Sn2SSe (space group R-3m) | RPBE (remark: doubtful: it includes the strain energy of another functional's geometry) | formation enthalpy: -0.37 eV/atom
Ru2SnSeS2 (space group Pc) | LAK (remark: doubtful: it includes the strain energy of another functional's geometry) | formation enthalpy: -0.37 eV/atom
GeSiO4 (space group P1), P1 configuration, 50% heteroatomic pairs | MACE-MPA-0 (machine-learned potential) | formation enthalpy: -2.38 eV/atom
wurtzite InSb | DFT-LDA (remark: doubtful: it includes the strain energy of another functional's geometry) | formation enthalpy: -0.07 eV/atom; vs observed: InSb (F-43m): formation enthalpy = -31 kJ/mol (298 K, thermochemical tables)
In4ScBAs5N (space group P3m1) | PET-OMat-S (machine-learned potential) | formation enthalpy: -0.08 eV/atom
ScLuO3 (space group P3m1) | MACE-MPA-0 (machine-learned potential) | formation enthalpy: -3.67 eV/atom
BiSb3Se3Te3 (space group R3m) | PBE+D3(BJ) | formation enthalpy: -0.22 eV/atom
LiMnVF6 (space group P321) | PBE+U | formation enthalpy: -3.16 eV/atom
LuAlTa2Se8 (space group Cm) | PET-MAD-S 1.6 (machine-learned potential) | formation enthalpy: -0.92 eV/atom
InNbO4 (space group P-4m2) | GGA-PBEsol | formation enthalpy: -2.25 eV/atom
TaTi2VO8 (space group Cm) | r²SCAN | formation enthalpy: -3.15 eV/atom
SiO2 (space group I41/amd) | MACE-MPA-0+D3(BJ) (machine-learned potential) | formation enthalpy: -2.82 eV/atom; vs observed: SiO2 (cristobalite): formation enthalpy = -909.5 kJ/mol, or -3.142 eV/atom (298 K)
In3Al3N2Sb4 (space group P3m1) | PET-MAD-S 1.6 (machine-learned potential) | formation enthalpy: -0.07 eV/atom
FePt (space group Pm-3m) | GGA-PBEsol (remark: not the ground state) | formation enthalpy: 0.00 eV/atom; vs observed: FePt (P4/mmm): formation enthalpy = -46 kJ/mol (high-temperature direct synthesis calorimetry)
PbHfO3 (space group I4/m) | GGA-PBE | formation enthalpy: -2.53 eV/atom
Fe2S3O9 (space group P63/m) | PBE+U | formation enthalpy: -1.64 eV/atom
Sr2CoAg (space group P4/mmm) | r²SCAN (remark: doubtful: it includes the strain energy of another functional's geometry) | formation enthalpy: 0.21 eV/atom
NiTaNbMo3 (space group Cmm2) | PET-OMat-S (machine-learned potential) | formation enthalpy: -0.01 eV/atom
In2B4NSb5 (space group P3m1) | GGA-PBEsol | formation enthalpy: 0.51 eV/atom
TaWMoC3 (space group P3m1) | r²SCAN | formation enthalpy: -0.14 eV/atom
Na9Sn4 (space group Cmcm) | DFT-LDA (remark: doubtful: it includes the strain energy of another functional's geometry) | formation enthalpy: -0.18 eV/atom
W2GeSi3 (space group Cm) | r²SCAN+rVV10 (remark: doubtful: it includes the strain energy of another functional's geometry) | formation enthalpy: -0.21 eV/atom
IrNiCuAl3 (space group Cmcm) | PET-OMat-S (machine-learned potential) | formation enthalpy: -0.46 eV/atom
Ga3AlN2P2 (space group P3m1) | GGA-PBEsol | formation enthalpy: -0.38 eV/atom
antifluorite Ir2P | r²SCAN | formation enthalpy: -0.47 eV/atom
LaYS3 (space group P3m1) | MACE-MPA-0 (machine-learned potential) | formation enthalpy: -2.05 eV/atom
MnCo2 (space group P-3m1) | PET-OMat-S (machine-learned potential) | formation enthalpy: 0.07 eV/atom
Sc3LaC (space group Pm-3m) | DFT-LDA | formation enthalpy: -0.10 eV/atom
GeBi2Te4 (space group I-4m2) | GGA-PBEsol | formation enthalpy: -0.05 eV/atom; vs observed: GeBi2Te4 (alloy, R-3m): formation enthalpy = -114 kJ/mol (quantitative DTA)
LiF2 (space group Cmce) | rVV10 | formation enthalpy: -2.01 eV/atom
Mn2NH (space group R-3m) | GGA-PBE | formation enthalpy: -0.18 eV/atom
ZrWN2 (space group R-3m) | PET-OMAD-S (machine-learned potential) | formation enthalpy: -1.00 eV/atom